First-principles data

cubic BZO in Pm-3m | vdW-DF2 | elastic constant C33 269 GPa | elastic constant C44 83.7 GPa | elastic constant C66 83.7 GPa
Na₂W₂O₇ (sodium ditungstate) in Cmce | revPBE (remark: of the electrons alone, at long wavelengths) | refractive index 1.75 | birefringence 0.228
cubic germanium monotelluride | HSE06+D3 | energy of formation -0.07 eV/atom; vs measured: GeTe (R3m): formation enthalpy -33.4 kJ/mol, or -0.173 eV/atom (298 K)
Ba3Bi2TeO9 in P-3c1 | r²SCAN0 | lattice constant a 6.176 Å | lattice constant c 14.731 Å; vs measured: a = 6.183, c = 14.864 Å (diffraction)
Na₃Li(SO₄)₂·6H₂O in R3c | HSE06 hybrid DFT | bulk modulus 31 GPa
B19 PtTi | revPBE | net moment 0.00 μB/atom
melilite-type strontium magnesium disilicate, geometry optimized with r2SCAN | LC-ωPBE | computed least direct gap 12.16 eV
hexagonal Laves phase Os₂La | PET-OMATPES (a learned potential that was trained on r²SCAN), at its own relaxed structure and not DFT's | volume 19.2 Å³/atom; vs measured: Os2La (Fd-3m): volume 19.29 Å³/atom (diffraction)
chalcopyrite CuGaSe2 in I-42d | rev-vdW-DF2 | elastic constant C33 85.7 GPa | elastic constant C44 38.2 GPa | elastic constant C66 38.7 GPa
ZrW₂O₈ (zirconium tungstate) in P2₁3 | HSE06 hybrid DFT | elastic constant C33 157 GPa | elastic constant C44 29.8 GPa | elastic constant C66 29.8 GPa; vs measured: C44 29.4 GPa (0 K, resonant ultrasound)
Li2In2SiS6 in Cc, on the r2SCAN structure | DD-r²SCANH with spin-orbit coupling | computed band gap 3.99 eV; vs measured: band gap 3.61 eV (powder)
SmK₃As₂S₈ in C2/c | BLYP | volume 32.1 Å³/atom; vs measured: volume 27.49 Å³/atom (220 K, diffraction)
ZnB₁₂O₂₄H₁₀ in P2₁/c | DFT (PBE) | volume 9.3 Å³/atom; vs measured: volume 8.94 Å³/atom (296 K, diffraction)
rocksalt ytterbium monoselenide in Fm-3m | DFT (PBEsol) | bulk modulus 59 GPa; vs measured: bulk modulus 61 GPa (powder, high-pressure X-ray diffraction)
calcite-type ferrous carbonate | DFT (PBE) | static permittivity 13.2; vs measured: static permittivity 6.78 (siderite, natural mineral)
In₄Ba₅Te₄S₇ in Imm2 | HSE06, corrected for spin-orbit coupling | energy of formation -1.49 eV/atom
La₁₀OSe₁₄ in I4₁/acd | rev-vdW-DF2 | lattice constant a 15.892 Å | lattice constant c 21.009 Å; vs measured: a = 15.888, c = 21.014 Å (153 K, diffraction)
fluorite-type strontium chloride | r²SCANh | volume 28.5 Å³/atom; vs measured: volume 28.30 Å³/atom (diffraction)
SnCdNa₂S₄ in C2 | PBE+D3 | energy of formation -0.81 eV/atom
AlCl₃ (aluminum trichloride) in C2/m | r²SCAN+D3 | computed least direct gap 5.92 eV
Ba6SbB3S12 in P21/c | revPBE+D3 | lattice constant a 12.829 Å | lattice constant b 20.945 Å | lattice constant c 8.267 Å | cell angle β 101.36 degrees
double perovskite tricalcium tungstate | RPBE | computed band gap 3.18 eV; vs measured: band gap 3.6 eV (powder, diffuse reflectance)
rock-salt CrN in Fm-3m | vdW-DF3-opt2 | spin moment of Cr 1.96 μB; vs measured: ordered moment 2.4 μB (for Cr, in the orthorhombic phase below the Néel point, by neutron diffraction)
Pb₅Ge₃O₁₁ (lead germanate) in P3 | r2SCAN meta-GGA | bulk modulus 35 GPa; vs measured: bulk modulus 39.44 GPa (trigonal, single crystal, 298 K, Hill average of single-crystal constants, adiabatic, resonance)
half-Heusler TiNiSn in F-43m | r²SCAN0 | isotropic shear modulus 83.7 GPa | isotropic Young's modulus 212 GPa | isotropic Poisson's ratio 0.265 | elastic constant C11 268 GPa | elastic constant C12 91.5 GPa | elastic constant C13 91.5 GPa; vs measured: shear modulus 67.5 GPa (half-Heusler, isotropic polycrystal, printed as c44, RUS), Young's modulus 171.6 GPa (half-Heusler, polycrystal, hot-pressed, RUS), Poisson's ratio 0.271 (half-Heusler, polycrystal, RUS)
Li₆Rb₅B₁₁O₂₂ in C2 | vdW-DF-cx | computed band gap 4.52 eV
YbKSiS₄ in P2₁ | r²SCAN+D4 (remark: in its own antiferromagnetic order) | net moment 0.00 μB/atom
Sc₂CdS₄ thiospinel, geometry optimized with r2SCAN | PBE0 | computed least direct gap 2.65 eV; vs measured: optical gap 2.3 eV (spinel, optical absorption)
AgTlSe₂ in P-31m | PBE0 | net moment 0.00 μB/atom
NiYGe₃ in Cmmm | PBE0 | volume 17.7 Å³/atom
alpha-scandium | vdW-DF3-opt2 | spin moment of Sc 0.00 μB
V2AlC MAX phase in P63/mmc | r²SCANh | bulk modulus 195 GPa; vs measured: bulk modulus 201 GPa (powder, synchrotron X-ray diffraction in diamond-anvil cell)